monoclinic WZnSr$_{2}$O$_{6}$ / DFT-PBE / volume: 12.9 Å³/atom; vs experiment: volume 12.52 Å³/atom (diffraction)
KFeHgAs in P4/nmm / DFT-r2SCAN / formation energy: -0.31 eV/atom
marcasite LiO$_{2}$ in Pnnm / DFT-r2SCAN / density: 2.41 g/cm³ / energy above competing phases: 40 meV/atom / cohesive energy: 3.41 eV/atom
RbLiMg2Bi2 in P4/nmm / HSEsol / calculated band gap: 1.11 eV
Mn$_{5}$Li$_{4}$O$_{9}$ in C2/m / r²SCAN+U (remark: the magnetic order is undecided) / largest atomic moment: 4.04 μB / magnetisation: 1.48 T / size of the spin polarisation at Fermi level: 100 % / lead of parallel spins over the best other order: 3 meV per magnetic atom
famatinite (Cu$_{3}$SbS$_{4}$) / DFT-HSE06 / calculated band gap: 0.83 eV; vs experiment: band gap 0.74 eV (famatinite, 298 K)
CoF4 in C2/c / r²SCAN+U / density: 3.75 g/cm³ / energy above competing phases: 35 meV/atom
AuKI$_{3}$ in P2$_{1}$/c / r²SCAN+rVV10 / energy to give off solid I: 0.13 eV per atom / mass that the first step gives off as I: 41.2 %
Na$_{5}$VO$_{8}$S in P2$_{1}$, gap: HSE06, wavelength: 589, thickness: 500 / r²SCAN with independent particles and HSE06's gap, where absorption reaches 1 per μm / photon energy at which absorption reaches 1 per μm: 5.90 eV
monoclinic NbYO$_{4}$ / DFT-PBE / density: 5.40 g/cm³ / cohesive energy: 7.12 eV/atom; vs experiment: density 5.57 g/cm³ (β-fergusonite, calculated from cell)
ordered GdMg$_{0.5}$Zn$_{0.5}$ in Fm$\bar{3}$m / DFT-r2SCAN / density: 6.63 g/cm³ / cohesive energy: 2.98 eV/atom / states at Fermi level: 0.647 per eV per atom
MoVSc$_{2}$C$_{4}$ in P$\bar{6}$m2 / DFT-r2SCAN / net magnetic moment: 0.01 μB/atom